Simulation summary

Crystal & Space group & Method & Remark & Result & expt. \\
\hline
K2Sc2HfTe6 & C2/m & r²SCAN+rVV10 & - & theoretical minimum direct band gap with spin-orbit coupling 0.98 eV & - \\
trigonal Pt-Ag-Sn compound PtAgSn₂ & #164 & r2SCAN meta-GGA & - & platinum 5d density of states at the Fermi energy per eV per platinum atom 0.23; silver 4d density of states at the Fermi energy per eV per silver atom 0.072; tin 5s density of states at the Fermi energy per eV per tin atom 0.076; tin 5p density of states at the Fermi energy per eV per tin atom 0.43 & - \\
cubic Zr-Pd compound ZrPd₃ & #221 & r2SCAN meta-GGA & - & heat of formation -0.82 eV atom⁻¹ & ZrPd3 (P63/mmc): formation enthalpy = -337.6 kJ/mol (powder, direct synthesis calorimetry) \\
monoclinic potassium neptunium fluoride (K₃NpF₆) & #14 & r2SCAN meta-GGA & - & saturation magnetization 0.24 T & - \\
Rb3Re2NCl10 & I4/mmm & HSE06 hybrid DFT & - & highest Re on-site moment magnitude within atom-centered spheres 0.85 μB; highest N on-site moment magnitude within atom-centered spheres 0.37 μB & - \\
orthorhombic F₃Fe₂O & #74 & r²SCAN+U & - & saturation magnetization 0.17 T & - \\
monoclinic H₄O₄P₂Sr & #15 & r²SCAN+rVV10 & - & bulk-to-shear modulus ratio 1.47; longitudinal sound velocity 4.02 km/s; transverse wave speed cT 2.40 km/s; average sound velocity 2.66 km/s; Debye temp. 345 K; glass limit of κ_lat 0.94 W m⁻¹ K⁻¹ & - \\
tetragonal francium mercury palladium chloride (Fr₂HgPdCl₆) & #139 & r²SCAN + spin-orbit coupling & - & r2SCAN Eg w/ SOC 1.21 eV & - \\
CaNiAl4 & Pmma & r2SCAN meta-GGA & - & bare conduction-electron plasma energy Ep 3.32 eV; minimum Drude plasma frequency over polarization directions 3.16 eV; lowest bulk plasmon energy 14.69 eV; opaque-surface solar absorptance α_sol 40 %; visible light transmission (VLT) through a 10 nm film 12 %; hyperbolic window width 0.00 eV & - \\
monoclinic barium cerium technetium nitride (BaCeTcN₄) & #11 & r²SCAN shifted to the HSE06 gap & - & theoretical energy difference ΔE (absorption onset minus band gap) 0.11 eV; photon energy hν at the 10 per micron onset of direct absorption 2.09 eV; direct absorption coefficient at 589 nm 10 per μm; η_max of an ideal 0.5 μm thick solar cell (direct transitions only) 22.2 % & - \\
monoclinic Al₂H₄O₉Si₂ & #9 & r²SCAN+rVV10 shifted to the HSE06 gap & - & long-wavelength index of refraction 1.55; clamped-ion dielectric permittivity ε(∞) 2.40; index of refraction at 589 nm 1.56; double refraction at long wavelengths 0.032; optical anisotropy Δn (589 nm) 0.032; Vd 90 & refractive index = 1.56 (dickite, at 589 nm, anisotropic crystal), size of the birefringence = 0.006 (nacrite) \\
monoclinic C₆H₉BBr₃P & #14 & r²SCAN+rVV10 & - & density-of-states mass of conduction electrons 5.5 m_0; 300 K effective density of conduction-band states NC 3.2e+20 cm^-3; energy of the next conduction band above the lowest one 0.00 eV; hole effective mass 7.2 m_0; density of states effective mass of holes 8.7 m_0; Nv at 300 K 6.5e+20 cm^-3 & - \\
tetragonal lanthanum copper gallium germanide (La₂Cu₄GaGe₃) & #115 & r2SCAN meta-GGA & - & bulk modulus B 101 GPa & - \\
Ni3Cu4 & I4/mmm & r2SCAN meta-GGA & metallic, and in good metals electrons carry most of the heat & bulk-to-shear modulus ratio 2.54; longitudinal sound velocity 5.54 km/s; transverse wave speed cT 2.81 km/s; average sound velocity 3.15 km/s; Debye temp. 422 K; glass limit of κ_lat 1.3 W m⁻¹ K⁻¹ & - \\
monoclinic La-Mg-Ru compound La₆MgRu₂ & #12 & r2SCAN meta-GGA & - & DOS(EF) 0.61 per eV per atom & - \\
tetragonal Ti-Cr-Al compound Ti₂CrAl & #123 & r2SCAN meta-GGA & - & Bader partial charge averaged over Ti sites 0.95 e; Bader partial charge averaged over Cr sites -1.02 e; Bader partial charge averaged over Al sites -0.87 e & - \\